Compound  Space group  Case  Functional  Remark  Result  expt.
cubic nickel diselenide  Pa-3  +3% (111) biaxial strain  DFT-PBEsol  -  theoretical band gap 0.00 eV  -
tetragonal TaMoCuAl5  P4/mmm  -  EAM (force field)  -  c11 113.2 GPa; c12 126.3 GPa; c13 83.35 GPa; c33 97.87 GPa; c44 40.26 GPa  -
Ni4GeSi3  P21  at 2 GPa  DFT (r2SCAN)  -  density of states N(E) averaged over approximately EF ± 0.4 eV 0.267 states/eV per atom  -
beta-MnO2  P42/mnm  -0.5% biaxial strain in the (001) plane  DFT (r2SCAN)  -  highest spin moment of any atom 2.374 μ_B  unstrained MnO2 (P42/mnm): ordered moment 2.34 μB (for Mn)
Zn2SnGeO6  R3  -  DFT-PBE  doubtful  low-frequency dielectric constant 18.7  -
orthorhombic Ta2Cr3NbC6  Pmmm  -0.75% uniaxial deformation along [010]  DFT (LDA)  -  net spin moment 0.40 Bohr magnetons per atom  -
tetragonal TlNaPb2I6  P4/mmm  -  DFT (r2SCAN)  -  theoretical band gap 1.64 eV  -
orthorhombic SnSi2O6  C222  -1.6% (001) biaxial strain  DFT-PBEsol  -  a-axis length 5.133 angstrom; b lattice parameter 9.401 angstrom; lattice constant c 5.997 angstrom; ρ 3.109 g cm⁻³; average nearest-neighbor distance 1.651 angstrom; minimum first-shell distance around Sn 1.926 angstrom  -
rhombohedral CSi7  R3m  -  GFN1-xTB (tight binding)  -  volume 19.3 Å^3/atom  -
tetragonal Na4SrSe2F2  P4/mmm  -  PET-MAD-S 1.6+D3(BJ) (machine-learned potential)  -  volume 26.1 Å^3/atom  -
SnPtSe4  -  freestanding sheet, in-plane uniaxial ε = +2.4%, ⊥ shortest lattice translation  DFT-PBE  -  lateral strain ε_lat (in-plane) -0.456 %  -
WAsBr  -  freestanding sheet, biaxial strain ε∥ = +1%  HSE06@PBE  doubtful  ionization energy 6.04 eV  -
NaCl-type strontium selenide  -  +2.4% uniaxial deformation along [001]  revPBE  doubtful  effective mass of electrons 0.39 m₀  -
tetragonal Tl5AuBi6  I4/mmm  -  DFT-PBEsol  -  ρ 12.01 g cm⁻³; average nearest-neighbor distance 3.255 angstrom; a-axis length 5.817 angstrom; lattice constant c 20.21 angstrom; average Au-site bond length (10 nearest neighbors) 3.297 angstrom  -
cubic BiTiO3  Pm-3m  under an applied pressure of 8 GPa  PBE+rVV10L+U  -  density of states N(E) averaged over approximately EF ± 0.2 eV 0.440 states/eV per atom  -
hexagonal ordered TiSe0.5S0.5  P-6m2  -  DFT (r2SCAN)  without LO-TO splitting  highest-frequency Γ mode without LO–TO splitting 316 cm-1  -
LuAlO3  R32  on the lattice of GaAlO3  DFT-PBE  -  theoretical minimum direct energy gap 5.160 eV  -
Pt  Im-3m  -  GFN1-xTB (tight binding)  -  structural energy difference ΔE relative to the fcc phase 2.76 meV/atom  -
CuAu-ordered In0.5Ga0.5Sb  P-4m2  [110]–[001] shear strain: +3.6%  DFT-PBEsol  without LO-TO splitting  highest-frequency Γ mode without LO–TO splitting 202 cm-1  -
WSSe  -  freestanding sheet, εxx = +4%, other strain components zero, x ∥ shortest lattice vector  WC  -  directional harmonic mean hole mass ⟨1/mh*⟩⁻¹ 1.859 m₀  -
rhombohedral SnHgSeTe  R3m  -  DFT (LDA)  -  Debye characteristic temperature from elastic data 167.6 K  -
trigonal PbCdTe2  P3m1  -  DFT (LDA)  -  effective mass of electrons 0.29 m₀  -
monoclinic ordered Ge1.5Si1.5N4  C2  -0.5% uniaxial deformation along [100]  GLLB-SC  -  effective mass of electrons 0.34 m₀  -
monoclinic Li2CrMnO4  C2/c  -  PBE+U  -  formation enthalpy -2.28 eV atom⁻¹  -